With r2SCAN, we obtain for Gd4PdSb4 (R3m) a volume of 29 Å³/atom. With r2SCAN, we obtain for tetragonal GaReGe (P4/nmm) a volume of 14 Å³/atom. Calculations on orthorhombic Ga2Sc (Imma) with PBE yield a volume of 18 Å³/atom. When Ga2Sc (Imma) is measured, the volume is 18.06 Å³/atom (diffraction). With r2SCAN, we obtain for cubic Pb3Gd (Pm-3m) a volume of 29 Å³/atom. In the lab, it shows a volume of 28.13 Å³/atom (diffraction).